According to HSE06@PBE, a two-dimensional crystal of rhombohedral molybdenum disulphide (number of layers: 3) (remark: doubtful) has an electron affinity of 3.82 eV. In the lab, MoS2 (P63/mmc) shows an electron affinity of 4 eV.
At the LDA level, the (11$\bar{2}$0) rhombohedral Pb$_2$TeS surface (space group R$\bar{3}$m) (4.4 Å thin film) shows an electron affinity of 3.73 eV.
According to PBEsol+D3(BJ), the (100) tetragonal MgHg$_2$SeTe$_2$ surface (space group I$\bar{4}$m2) (6.9 Å thin film) has an electron affinity of 4.43 eV.
At the PBEsol level, a two-dimensional crystal of rhombohedral TlLuPI (space group R3m) (number of layers: 2) (remark: doubtful) shows an electron affinity of 4.04 eV.
At the PBE0@PBE level, the (10-10) surface of alpha-NaS (space group P-62m) (17.6 Å film) shows an electron affinity of 2.52 eV.
At the PBE+U level, the (100) surface of rutile TiO2 (space group P42/mnm) (6.9 Å film) shows an electron affinity of 5.12 eV. In experiments on TiO2 (rutile, P42/mnm), the electron affinity is 4 eV.
According to r²SCAN+D4, a two-dimensional crystal of orthorhombic diindium pentatelluride (In$_2$Te$_5$) (space group Cmc2$_1$) (number of layers: 2) has an electron affinity of 3.98 eV.
According to HSE06, a sheet of Sb2Te3 has an electron affinity of 4.32 eV.
According to PBEsol, the (100) monoclinic AlIn$_2$Cu$_3$O$_6$ surface (space group C2/m) (21.1 Å thin film) has an electron affinity of 5.53 eV.
According to PBEsol, the (100) face of tetragonal lithium thiophosphate (Li$_3$PS$_4$) (space group I$\bar{4}$2m) (13.9 Å thin film) has an electron affinity of 3.63 eV.
At the PBEsol level, the (10-10) surface of InAlO3 (space group P63/mmc) (11.3 Å film) shows an electron affinity of 4.29 eV.
According to PBE, the (110) surface of SnGe (space group F-43m) (8.8 Å film, hydrogen-capped) has an electron affinity of 3.97 eV.
According to r²SCAN, the (11$\bar{2}$0) rhombohedral Al$_2$AsSb surface (space group R3m) (6.3 Å thin film) has an electron affinity of 4.94 eV.
At the PBE level, a (10$\bar{1}$0)-cut slab of zinc selenide (ZnSe) (thickness ~10 Å, O replacing the outermost Se atoms) shows an electron affinity of 4.55 eV.
At the r²SCAN level, the (110) orthorhombic SnSSe surface (space group Imma) (5.3 Å thin film) shows an electron affinity of 4.67 eV.
According to LDA, a two-dimensional crystal of ZrHfSeS$_2$O$_3$ (remark: doubtful) has an electron affinity of 4.53 eV.
According to HSE06@PBE, the (110) silicon-I surface (H-capped slab of thickness 9.6 Å) has an electron affinity of 3.38 eV.
According to PBE+D3(BJ), a (110)-cut slab of indium arsenide (InAs) (thickness ~9 Å, Sb replacing the outermost As atoms) has an electron affinity of 3.77 eV.
At the PBEsol+D3(BJ) level, the (100) surface of Ga2NAs (space group Pmn21) (3.6 Å film) shows an electron affinity of 3.49 eV.
At the HSEsol level, a two-dimensional crystal of ZrHfSSe$_2$Te shows an electron affinity of 4.87 eV.
At the LDA level, a two-dimensional crystal of 3R-molybdenum ditelluride (number of layers: 4) (remark: doubtful) shows an electron affinity of 4.30 eV. In the lab, MoTe2 (P63/mmc) shows an electron affinity of 4.14 eV (film, 5.6 nm, UPS valence edge combined with the Tauc gap).
At the PBE+D3(BJ) level, the (100) tetragonal CdBaPF surface (space group P4/nmm) (6.6 Å thin film) shows an electron affinity of 2.75 eV.
According to HSE06@PBE, a sheet of orthorhombic GeS (space group Pnma) (1 layer) has an electron affinity of 3.05 eV. When GeS (Pnma) is measured, the electron affinity is 4.11 eV (photoemission ionisation energy minus band gap).
According to HSE06, the (100) monoclinic GaIn$_3$Te$_2$Se$_2$ surface (space group C2) (8.2 Å thin film) has an electron affinity of 4.36 eV.
At the LDA level, a two-dimensional crystal of orthorhombic Ge$_2$SSe (space group Pmc2$_1$) (1-layer) shows an electron affinity of 3.65 eV.
According to PBE, a sheet of InS has an electron affinity of 4.46 eV.
At the HSE06 level, the (100) tetragonal BeLiAs surface (space group P4/nmm) (3.7 Å thin film) shows an electron affinity of 2.25 eV.
According to HSEsol, the (100) surface of Al2PAs (space group Pmn21) (3.9 Å film) has an electron affinity of 3.59 eV.
At the HSE06 level, the (110) facet of ordered K0.5Rb0.5Au (space group Fm-3m) (14.5 Å thick film) shows an electron affinity of 2.79 eV.
According to LDA, the (010) orthorhombic ZnAsS surface (space group Pnma) (3.7 Å thin film) has an electron affinity of 4.22 eV.
At the PBE level, a (11$\bar{2}$0)-cut slab of GaInN$_2$ (≈8-Å-thick layer with the outermost In substituted by Y, indices in the ordered crystal's lattice basis) shows an electron affinity of 2.38 eV.
At the PBE+D3(BJ) level, a two-dimensional crystal of alpha-tin monoxide (space group P4/nmm) (number of layers: 4) shows an electron affinity of 3.91 eV. Experimentally, SnO (P4/nmm) has an electron affinity of 3.8 eV (printed film about 4 nm thick, UPS).